Simulation summary

Within SevenNet-l3i5 (machine-learned potential), Ba2Nb2O7 (C2/m) (at 16 GPa) is found to have an average volume per atom of 14.0 Å3/atom.
Within r2SCAN+rVV10, the Ta-Ni-Cu compound TaNiCu (P-6m2, No. 187) is found to have an average volume per atom of 13.0 Å3/atom.
Within PBEsol, Co2CaGeP (I4mm, No. 107) is found to have an average volume per atom of 14.5 Å3/atom.
Within PET-OMat-S (machine-learned potential), Hf2CN (Pmma, No. 51) is found to have an average volume per atom of 12.1 Å3/atom.
Within PBEsol, ZrSiO4 (I4_1/amd, No. 141) is found to have an average volume per atom of 10.9 Å3/atom. When it is measured, the volume is 10.99 Å³/atom (diffraction).
Within rMS-RPBEl, La2MgZnN (P4/mmm) (at 4.5 GPa) is found to have an average volume per atom of 21.5 Å3/atom.
Within PBEsol, Zn2SiO4-III (Pnma, No. 62) is found to have an average volume per atom of 12.4 Å3/atom. In experiments on Zn2SiO4 (R-3), the volume is 12.52 Å³/atom (diffraction).
lead iron niobium oxide (Pb2FeNbO6) (Fm-3m, No. 225) was studied in HSE06 (remark: not the ground state; doubtful: two programs disagree under PBEsol), where its average volume per atom equals 12.7 Å3/atom.
Within r²SCAN, stannite Cu2CdSnSe4 (I-42m) (+3% uniaxial strain along [001]) is found to have an average volume per atom of 24.7 Å3/atom. Experimentally, unstrained Cu2CdSnSe4 (I-42m) has a volume of 24.26 Å³/atom (diffraction).
Within EAM (force field), ZrAgCu4 (F-43m) is found to have an average volume per atom of 13.8 Å3/atom.
PtNO2F6 (Cmmm, No. 65) (6 GPa) was studied in r2SCAN+D3(BJ), where its average volume per atom equals 11.0 Å3/atom.
Within optB86b-vdW, Sc6AlN7 (R-3) is found to have an average volume per atom of 11.0 Å3/atom.
the Ni-Co-In compound NiCo2In3 (P4/mmm, No. 123) was studied in r²SCAN (remark: doubtful), where its average volume per atom equals 15.1 Å3/atom.
ZrNaAsO5 (C2/c, No. 15) was studied in r2SCAN0+SOC, where its average volume per atom equals 13.4 Å3/atom.
Within PBEsol, yttrium lanthanum indium oxide (Y2LaInO) (P4/mmm, No. 123) is found to have an average volume per atom of 22.5 Å3/atom.
Within PET-MAD-S 1.6 (machine-learned potential), the Ni-Pt-Pd-Bi compound NiPtPd8Bi2 (C2/m, No. 12) (4.5 GPa) is found to have an average volume per atom of 15.7 Å3/atom.